DFT results

We ran r2SCAN+U on CoCr5O9 (P-3) and found that its calculated minimum vertical gap between the valence and conduction bands is 2.21 eV.

When RbLuCdF6 (P-3, no. 147) is calculated with PBEsol, the calculated minimum vertical gap between the valence and conduction bands is 4.46 eV.

We ran HSE06 on Na3La2(BO3)3 (Amm2, no. 38) and found that its calculated minimum vertical gap between the valence and conduction bands is 5.49 eV.

We ran r2SCAN on Na2CdO2 (I41/acd) and found that its calculated minimum vertical gap between the valence and conduction bands is 0.53 eV.

We ran HSE06 on Rb2HfBr6 (P-3m1) and found that its calculated minimum vertical gap between the valence and conduction bands is 4.26 eV.

When RbNaLu2Se4 (R-3m, no. 166) is calculated with HSE06, the calculated minimum vertical gap between the valence and conduction bands is 3.70 eV.

We ran HSE06 on Cs2ZnSn (I4/m, no. 87) and found that its calculated minimum vertical gap between the valence and conduction bands is 0.20 eV.

When KTiCrH7 (Cmme, no. 67) is calculated with PBE, the calculated minimum vertical gap between the valence and conduction bands is 0.52 eV.

We ran HSE06 on KCa(CO3)F (potassium calcium carbonate fluoride) (P-6m2, no. 187) and found that its calculated minimum vertical gap between the valence and conduction bands is 6.09 eV, its theoretical density is 2.59 g cm⁻³ and its energy relative to the most stable decomposition products is -7 meV atom⁻¹.

When AgZn2AlTe4 (I-42m, no. 121) is calculated with HSE06, the calculated minimum vertical gap between the valence and conduction bands is 2.01 eV.

When Cs2TiS6 (C2/c) is calculated with r2SCAN+rVV10, the calculated minimum vertical gap between the valence and conduction bands is 1.53 eV.

We ran r2SCAN on β-manganese dioxide and found that its calculated minimum vertical gap between the valence and conduction bands is 1.07 eV. Measurements on it find a band gap of 0.26 eV (β).

We ran HSE06 on NaMoS2 (P-1, no. 2) and found that its calculated minimum vertical gap between the valence and conduction bands is 1.51 eV.

We ran HSE06 on Lu2AgF7 (C2/m, no. 12) and found that its calculated minimum vertical gap between the valence and conduction bands is 5.53 eV, its theoretical density is 7.83 g cm⁻³ and its energy relative to the most stable decomposition products is 72 meV atom⁻¹.

When demicheleite-(I) (bismuth sulfoiodide) (Pnma, no. 62) is calculated with HSE06, the calculated minimum vertical gap between the valence and conduction bands is 2.45 eV. In the lab, it shows a smallest direct gap of 1.63 eV (room-temperature photoluminescence peak).

We ran HSE06 on Na2CdTiS4 (P2/c, no. 13) and found that its calculated minimum vertical gap between the valence and conduction bands is 2.02 eV.

When LiTlO2 (I4_1/amd, no. 141) is calculated with HSE06, the calculated minimum vertical gap between the valence and conduction bands is 2.55 eV.

We ran HSE06 on orthorhombic barium disilicide and found that its calculated minimum vertical gap between the valence and conduction bands is 1.41 eV. When BaSi2 (Pnma) is measured, the smallest direct gap is 1.39 eV (film, 500 nm, 295 K, direct absorption edge from photocurrent spectrum).

We ran HSE06 on Tl2LaBr5 (Cmcm, no. 63) and found that its calculated minimum vertical gap between the valence and conduction bands is 4.17 eV.

We ran HSE06 on half-Heusler HfRhBi and found that its calculated minimum vertical gap between the valence and conduction bands is 0.81 eV.

We ran r2SCANh on KNd2CuS4 (Cmcm, no. 63) (remark: 4f levels left out) and found that its calculated minimum vertical gap between the valence and conduction bands is 1.82 eV.

When PtReF6 (C2/m, no. 12) is calculated with r2SCAN, the calculated minimum vertical gap between the valence and conduction bands is 1.13 eV.

When Te3Cl2 (tritellurium dichloride) (P2_1/c, no. 14) is calculated with HSE06, the calculated minimum vertical gap between the valence and conduction bands is 1.23 eV and the calculated E_g (with SOC) is 1.01 eV. Measurements on Te3Cl2 (P21/c) find a band gap of 1.52 eV and a band gap of 1.35 eV (single crystal, electrical conductivity vs temperature).

We ran HSE06 on Li2FeAgAs2 (P-4m2, no. 115) and found that its calculated minimum vertical gap between the valence and conduction bands is 0.96 eV.